Simulation summary

Task: estimate the DD-RSH-CAM result for Zn3As2 (P42/nmc) (on the r2SCAN structure) (remark: without spin–orbit coupling, which may invert its bands).
Answer: calculated band gap 0.76 eV
When Zn3As2 (phase not stated) is measured, the band gap is 0.9 eV.

Task: estimate the rev-vdW-DF2 result for rubidium copper vanadium sulfide (Rb2CuVS4) (Fddd, #70).
Answer: calculated band gap 1.25 eV

Q: What does evGW0 give for tetragonal CsAuCl3 perovskite (I4/mmm, #139) (based on the r²SCAN-rVV10 crystal structure)?
A: The calculated band gap is 1.31 eV.

Q: What does MS2 give for titanium silicide (Ti5Si3) (P63/mcm, #193)?
A: The lattice constant a is 7.436 Å and the lattice constant c is 5.101 Å.
As measured, Ti5Si3 (P63/mcm) has a = 7.448 Å (Mn5Si3 type).

Q: What does PBE+D3 give for o-TbMnO3 (remark: in its own antiferromagnetic order; 4f moments left out)?
A: The net moment is 0.00 μB/atom.

Q: What does LAK give for TiMn2 Laves phase (remark: in its own antiferromagnetic order)?
A: The net moment is 0.00 μB/atom.

Task: estimate the RPA result for CsCl-type HfCo (structure relaxed at the r²SCAN level) (remark: from ferromagnetic hcp Co).
Answer: energy of formation -0.32 eV/atom
As measured, HfCo (Pm-3m) has a formation enthalpy of -85.7 kJ/mol (by direct synthesis calorimetry).

Task: estimate the r2SCANh result for α-PbAlO(BO3).
Answer: lattice constant a 7.039 Å, lattice constant b 5.729 Å and lattice constant c 8.006 Å
In experiments on it, a = 6.921, b = 5.713, c = 8.021 Å (295 K, powder neutron diffraction, on the paper's own axes).

Task: estimate the vdW-DF-cx result for cobalt boride (Co2B) (I4/mcm, #140).
Answer: lattice constant a 4.918 Å and lattice constant c 4.205 Å
Experiment gives it a = 5.006, c = 4.212 Å (tetragonal).

Q: What does DFT-LDA give for hcp Co?
A: The lattice constant a is 2.429 Å and the lattice constant c is 3.919 Å.
In experiments on it, a = 2.506, c = 4.065 Å (hexagonal).

Q: What does r²SCAN give for YAu2 (I4/mmm)?
A: The lattice constant a is 3.728 Å and the lattice constant c is 9.012 Å.
When it is measured, a = 3.691, c = 8.959 Å (MoSi2 type).

Task: estimate the RPBE result for lead manganese oxide (Pb2MnO4) (P-421c, #114).
Answer: spin moment of Mn 2.43 μB

Task: estimate the optB86b-vdW result for KB6 (Pm-3m).
Answer: energy of formation -0.06 eV/atom

Q: What does LAK give for A15 Nb3Ge (Pm-3n, #223)?
A: The energy of formation is -0.34 eV/atom.

Q: What does optB88-vdW give for fluorite-type AuGa2?
A: The elastic constant C33 is 77.6 GPa, the elastic constant C44 is 19.9 GPa and the elastic constant C66 is 19.9 GPa.

Q: What does vdW-DF3-opt2 give for Ca2MgSi2O7 (P-421m)?
A: The volume is 12.7 Å³/atom.
When Ca2MgSi2O7 (P-421m) is measured, the volume is 12.81 Å³/atom (300 K, diffraction).

Task: estimate the LC-ωPBE result for K3Ta2AsS11 (Cc, #9) (structure relaxed at the r²SCAN level).
Answer: calculated least direct gap 7.78 eV
Measurements on it find an optical gap of 2.21 eV (powder, electronic absorption spectroscopy).

Task: estimate the r²SCAN result for FeSi-type CrSi.
Answer: volume 12.3 Å³/atom
When it is measured, the volume is 12.33 Å³/atom (diffraction).

Task: estimate the AM05 result for galenobismutite (PbBi2S4) (remark: it relaxed far from the starting structure).
Answer: volume 25.7 Å³/atom
When it is measured, the volume is 25.19 Å³/atom (diffraction).

Q: What does GGA-PBE give for tetragonal AgInSe2?
A: The energy of formation is -0.42 eV/atom.
Measurements on it find a formation enthalpy of -241.8 kJ/mol.

Task: estimate the HSE result for indium iodide (InI) (Cmcm, #63) (based on the r²SCAN-rVV10 crystal structure) (remark: on the structure from r²SCAN+rVV10, of the electrons alone, at long wavelengths).
Answer: refractive index 2.95 and birefringence 0.247

Task: estimate the r2SCAN+rVV10 result for Bi6Cu3S10I (Pnma).
Answer: lattice constant a 17.445 Å, lattice constant b 3.979 Å and lattice constant c 27.255 Å
In the lab, Bi6Cu3S10I (Pnma) shows a = 17.476, b = 4.008, c = 27.391 Å (296 K, diffraction, on the paper's own axes).

Q: What does r2SCAN+rVV10 give for Mn2SiO4 olivine?
A: The lattice constant a is 10.467 Å, the lattice constant b is 6.233 Å and the lattice constant c is 4.882 Å.
Measurements on Mn2SiO4 (Pnma) find a = 10.596, b = 6.257, c = 4.902 Å (diffraction, on the paper's own axes).

Q: What does rVV10 give for rock salt VN (remark: in its own antiferromagnetic order)?
A: The net moment is 0.00 μB/atom.